First-principles data

cubic SrTiO3 (Pm-3m) (+1.6% biaxial strain in the (001) plane, other dimensions held) was studied in PBE (remark: without LO-TO splitting), where its top optical phonon equals 492 cm⁻¹. In the lab, unstrained SrTiO3 (cubic perovskite, Pm-3m) shows a highest zone-centre phonon of 544 cm⁻¹ (single crystal, 300 K, infrared ellipsometry).

tetragonal NaO4I (I4_1/a) (-1.2% strain applied along the [110] axis) was studied in CHGNet 0.3.0 (machine-learned potential) (remark: without LO-TO splitting), where its top optical phonon equals 761 cm⁻¹. When unstrained NaO4I (I41/a) is measured, the highest zone-centre phonon is 847.3 cm⁻¹ (powder, 293 K, Raman).

Within SevenNet-l3i5 (machine-learned potential), rhombohedral In2GaAlO6 (R3) (remark: without LO-TO splitting) is found to have a top optical phonon of 638 cm⁻¹.

tetragonal CrReO6 (P4mm) was studied in PET-OMat-S (machine-learned potential) (remark: doubtful: it relaxed to a cell whose proportions differ from the given one's by over 8%; without LO-TO splitting), where its top optical phonon equals 1022 cm⁻¹.

cotunnite-type SrH2 (Pnma) was studied in PBEsol (remark: without LO-TO splitting), where its top optical phonon equals 1059 cm⁻¹.

Within MACE-MPA-0+D3(BJ) (machine-learned potential), BaPbHf2O6 (Cm) (remark: without LO-TO splitting) is found to have a top optical phonon of 735 cm⁻¹.

monoclinic MgTiO3 (C2/m) (+1.5% biaxial strain parallel to (001)) was studied in MACE-MPA-0+D3(BJ) (machine-learned potential) (remark: without LO-TO splitting), where its top optical phonon equals 828 cm⁻¹. In the lab, unstrained MgTiO3 (R-3) shows a highest zone-centre phonon of 714 cm⁻¹ (powder, 293 K, Raman spectroscopy).

monoclinic TiSi2O6 (C2) was studied in rigid-ion Morse (force field) (remark: without LO-TO splitting), where its top optical phonon equals 1033 cm⁻¹.

Within PET-OMat-S (machine-learned potential), orthorhombic ordered TaAs0.5P0.5 (Imm2) (remark: without LO-TO splitting) is found to have a top optical phonon of 377 cm⁻¹.

Within GFN1-xTB (tight binding), hexagonal ordered W0.5Mo0.5S2 (P-6m2) (-1% biaxial strain parallel to (0001)) (remark: doubtful: it relaxed to a cell whose proportions differ from the given one's by over 8%; without LO-TO splitting) is found to have a top optical phonon of 451 cm⁻¹.

Within PBE, a free-standing 2D crystal of WSe2 (biaxial strain ε∥ = +3%) (remark: without LO-TO splitting) is found to have a top optical phonon of 289 cm⁻¹.

Pt4GeSi3 (R3m) was studied in MACE-MPA-0 (machine-learned potential) (remark: without LO-TO splitting), where its top optical phonon equals 303 cm⁻¹.

Within PBE+D3(BJ), zinc-blende CdS (+2% strain applied along the [001] axis) (remark: without LO-TO splitting) is found to have a top optical phonon of 237 cm⁻¹. As measured, CdS (F-43m) has a highest zone-centre phonon of 246 cm⁻¹ (film, 4.1 nm, 100 K, in situ resonant Raman).

tetragonal Fe4CoPt5 (P4/mmm) was studied in PET-OMat-S (machine-learned potential) (remark: without LO-TO splitting), where its top optical phonon equals 291 cm⁻¹.

monoclinic AgCuAl3 (Cm) was studied in PET-OMAD-S (machine-learned potential) (remark: without LO-TO splitting), where its top optical phonon equals 337 cm⁻¹.

Within AM05, KCdSb (P4/nmm) (+0.75% uniaxial strain along [110]) (remark: without LO-TO splitting) is found to have a top optical phonon of 142 cm⁻¹.

Within PET-OMat-S (machine-learned potential), cubic Ni2WSb (Fm-3m) (remark: without LO-TO splitting) is found to have a top optical phonon of 157 cm⁻¹.

rhombohedral LiGaS2 (R3m) was studied in SevenNet-0 (machine-learned potential) (remark: without LO-TO splitting), where its top optical phonon equals 417 cm⁻¹.

Within PET-OMat-S (machine-learned potential), PbMgSeTe (P3m1) (remark: without LO-TO splitting) is found to have a top optical phonon of 257 cm⁻¹.

trigonal ordered Sn0.2Si0.8C (P3m1) was studied in PBE (remark: without LO-TO splitting), where its top optical phonon equals 903 cm⁻¹.

Within PBEsol, Tl3TaSe4 (I-43m) (remark: without LO-TO splitting) is found to have a top optical phonon of 273 cm⁻¹.

trigonal K2TiF6 (P-3m1) (applied [11-20]–[1-100] shear of +3%) was studied in PBEsol (remark: without LO-TO splitting), where its top optical phonon equals 591 cm⁻¹. When unstrained K2TiF6 (trigonal, P-3m1) is measured, the highest zone-centre phonon is 614 cm⁻¹ (powder, Raman and INS).

Within GFN1-xTB (tight binding), monoclinic In3Ga2AlN6 (Cm) (remark: without LO-TO splitting) is found to have a top optical phonon of 494 cm⁻¹.

orthorhombic Cs2Cu2Br5I (Fmm2) was studied in PBE (remark: without LO-TO splitting), where its top optical phonon equals 277 cm⁻¹.